Calculated properties

According to r²SCAN+SOC, hafnium rhodium silver silicide (HfRh4Ag2Si) [P4/mmm] (remark: doubtful: it includes the strain energy of another functional's geometry) has a formation energy of -0.4 eV/atom.
According to GGA-PBEsol, MgPd6Ga intermetallic [P4/mmm] has a lowest optical phonon at the zone centre (negative if imaginary) of 89.24 cm⁻¹.
According to GGA-PBEsol, RbPbCl3 [R-3c] has a mean electron effective mass of 0.45 m_e.
At the WC level, U2BiN2 [I4/mmm] (+0.8% biaxial strain in the (001) plane) shows a density of states within about 0.2 eV of the Fermi level of 1.642 states/eV per atom, a spin polarisation near the Fermi level of 96.99 % and a largest spin moment on one atom of 1.371 μB.
According to SevenNet-l3i5 (machine-learned potential), barium yttrium oxide (Ba7Y3O2) [Cmmm] has a lowest optical phonon at the zone centre (negative if imaginary) of -85.47 cm⁻¹.
According to PET-MAD-S 1.6 (machine-learned potential), NbSn3S5Se3 [Cm] (under 1 GPa pressure) has a volume of 24 Å³/atom.
According to AM05, PbHfS3 [R3m] has a calculated band gap of 0.7 eV.
According to HSE, Pb4SSe2Te [I-4m2] has a calculated band gap of 0.6 eV.
At the mBJ level, CO [Pnma] (at 2 GPa) (remark: doubtful) shows a hole mass (harmonic mean over directions) of 5.573 m_e.
According to GGA-PBEsol, Nb3W3Mo2 intermetallic [Cmm2] (uniaxial strain ∥ [100]: +1%) has a volume of 16 Å³/atom.
At the rev-vdW-DF2 level, HfSnSSe3 [Cm] shows a calculated band gap of 0.0 eV.
At the GGA-PBEsol level, GdBi2O4Cl [P4/mmm] (biaxial ε_∥ = -1%, (001) plane) shows a lattice constant a of 3.829 Å, a lattice constant c of 8.941 Å, a density of 8.548 g/cm³, a mean distance to the nearest neighbour of 2.378 Å, a shortest distance from Bi to its first shell of neighbours of 2.219 Å and a longest distance from Bi to its first shell of neighbours of 2.219 Å. Experimentally, unstrained GdBi2O4Cl (P4/mmm) has a = 3.876, c = 8.922 Å (powder, diffraction).
According to GGA-PBEsol, Ag3Cu2NiSn2 [R3m] (at 4 GPa) has a density of states within about 0.2 eV of the Fermi level of 0.318 states/eV per atom.
At the AM05 level, WMoIr2Co4 intermetallic [Amm2] (remark: doubtful: it includes the strain energy of another functional's geometry) shows a formation energy of -0.2 eV/atom.
At the r²SCAN level, In4Al3P4As3 [R3m] (under 1 GPa pressure) shows a hole mass (harmonic mean over directions) of 0.284 m_e.
At the r²SCAN level, beta-BaCu2S2 (+3.6% shear deformation between [001] and [100]) shows an energy relative to the unstrained cell of 2.263 meV/atom and a shear stress of 1.011 GPa.
According to HSE, AgPO3 (silver metaphosphate) [R-3] (remark: doubtful) has a hole mass (harmonic mean over directions) of 1.354 m_e.
According to MS1, Pb5Ge2Sn3 [Imm2] (biaxial ε_∥ = +1%, (010) plane) has a density of states within about 0.2 eV of the Fermi level of 0.218 states/eV per atom.
According to r²SCAN, Zn2SnSiBi4 [I-4] has a volume of 33 Å³/atom.
At the LDA level, TaCu intermetallic [Pm-3m] shows a volume of 14 Å³/atom.
At the r²SCAN level, LaYAg3Zn intermetallic [Cm] (+2% (100) biaxial strain, out-of-plane dimension fixed) shows a density of states within about 0.2 eV of the Fermi level of 0.706 states/eV per atom, an energy relative to the unstrained cell of 7.728 meV/atom and a mean in-plane stress, positive in tension of 2.646 GPa.
According to PBEsol+SOC, Nb3CrAl2B2 [P3m1] has a density of states within about 0.2 eV of the Fermi level of 0.456 states/eV per atom.
At the HSE level, ScNi2 intermetallic [Fd-3m] (uniaxial strain ∥ [001]: -2%) shows a density of states within about 0.2 eV of the Fermi level of 0.450 states/eV per atom.
According to WC, titanium molybdenum nitride (Ti3MoN4) [R-3m] (biaxial ε_∥ = +3%, (0001) plane) has a density of states within about 0.2 eV of the Fermi level of 0.510 states/eV per atom.